Calculated properties

## cubic SrTiO3, +2% (111) biaxial strain
PBE+D2 results
energy difference ΔE with respect to the unstrained lattice: 10.85 meV per atom
mean biaxial stress (tension positive): 7.288 GPa

## rhombohedral ScGa2AlO6 in R3, no. 146
MACE-MPA-0 (machine-learned potential) results
remark: without LO-TO splitting
highest-frequency Γ mode without LO–TO splitting: 664 cm-1

## cubic LuGdIn2 in Fm-3m, no. 225
GGA-PBE results
average electron speed at the Fermi level: 4.217 10⁵ m/s
G_VRH: 20.76 GPa
Hill Young's modulus E_H: 55.26 GPa
elastic modulus C11: 62.48 GPa
elastic modulus C12: 50.36 GPa
elastic modulus C44: 44.22 GPa

## trigonal TaSi4C5 in P3m1, no. 156
PET-MAD-S 1.6 (machine-learned potential) results
softest optical mode frequency at q = 0 (negative if unstable): 95.42 cm-1

## OsRuB4 in Pmm2, +2% biaxial strain in the (001) plane, other dimensions held
r²SCAN results
N(E) within ~0.2 eV of E_F: 0.192 states/eV per atom
energy difference ΔE with respect to the unstrained lattice: 15.59 meV per atom
mean biaxial stress (tension positive): 13.15 GPa

## Al2SbP in P-4m2, Pm order with 67% unlike pairs
GGA-PBEsol results
density: 3.494 g/cc
mean NN distance: 2.473 Å

## Al2O3 in R3m
GGA-PBEsol results
remark: without LO-TO splitting
highest-frequency Γ mode without LO–TO splitting: 848 cm-1
observed: Al2O3 (corundum, R-3c): highest zone-centre phonon 751 cm⁻¹ (ceramic, Raman backscattering)

## cubic Al4SbAs3 in P-43m, no. 215, (001) plane strained biaxially by +1.5%, remaining dimensions unchanged
r²SCAN results
energy difference ΔE with respect to the unstrained lattice: 5.244 meV per atom
mean biaxial stress (tension positive): 2.222 GPa

## cubic Co3Fe in Pm-3m, no. 221
GGA-PBE results
magnetic moment: 1.78 Bohr magnetons per atom

## tetragonal SrCaCo2O4 in I4/mmm, no. 139, +1.5% (110) biaxial strain
GGA-PBE results
lattice parameter along the a axis: 5.436 Å
c-axis length: 6.943 Å
density: 5.012 g/cc
mean NN distance: 2.078 Å
minimum first-shell distance around Ca: 2.571 Å
distance from Ca to its farthest first-shell neighbor: 2.608 Å

## orthorhombic SiGe in Imm2, no. 44
GGA-PBE results
cell volume per atom: 22.1 Å³/atom

## NaCoO2 in C2/m, on the lattice of NaFeO2
GGA-PBE results
highest phonon frequency at q = 0 for the cell used in the calculation: 496.9 cm-1

## NaCl
r²SCAN results
electron effective mass: 0.41 m0

## tetragonal TiMo5 in P4/mmm, no. 123
GGA-PBE results
cell volume per atom: 15.8 Å³/atom

## orthorhombic Ru11Pt in Pmm2, no. 25, +1.5% strain along the [100] axis, no transverse cell relaxation
GGA-PBE results
N(E) within ~0.4 eV of E_F: 0.929 states/eV per atom
energy difference ΔE with respect to the unstrained lattice: 4.795 meV per atom
uniaxial stress (+ tensile, − compressive): 7.557 GPa

## monoclinic Hf3Ti2N5 in C2/m, no. 12, (100) plane strained biaxially by +1.5%, remaining dimensions unchanged
PET-OMAD-S (machine-learned potential) results
energy difference ΔE with respect to the unstrained lattice: 8.681 meV per atom
mean biaxial stress (tension positive): 8.217 GPa

## t-ZrO2, +3% [110] uniaxial strain
rigid-ion Morse (force field) results
remark: doubtful
cell volume per atom: 11.2 Å³/atom
observed: unstrained ZrO2 (P42/nmc): volume 11.16 Å³/atom (diffraction)

## trigonal Cd4SSe2Te in P3m1, no. 156, (0001) plane strained biaxially by +1.5%, remaining dimensions unchanged
Stillinger-Weber (force field) results
energy difference ΔE with respect to the unstrained lattice: 4.695 meV per atom
mean biaxial stress (tension positive): 1.731 GPa

## In4TeSSe2, atomically thin sheet
HSE06@PBE results
calculated min. direct gap: 2.012 eV

## Cu3Au-type MnNi3
GGA-PBEsol results
magnetic moment: 1.13 Bohr magnetons per atom
observed: saturation moment per atom 1.02 μB (Cu3Au type (L1_2))

## monoclinic Zn3Bi2S2Cl8 in C2/m, no. 12
PBE+D3 results
bulk modulus: 33 GPa

## hexagonal AlVGeN in P-6m2, no. 187, at 1.5 GPa
rev-vdW-DF2 results
cell volume per atom: 14.5 Å³/atom

## hexagonal HfZrN2 in P-6m2, no. 187
PET-MAD-S 1.6 (machine-learned potential) results
softest optical mode frequency at q = 0 (negative if unstable): 154.6 cm-1

## tetragonal Pb2TiSnO6 in P4/mmm, no. 123
PBE0 results
calculated E_g: 3.79 eV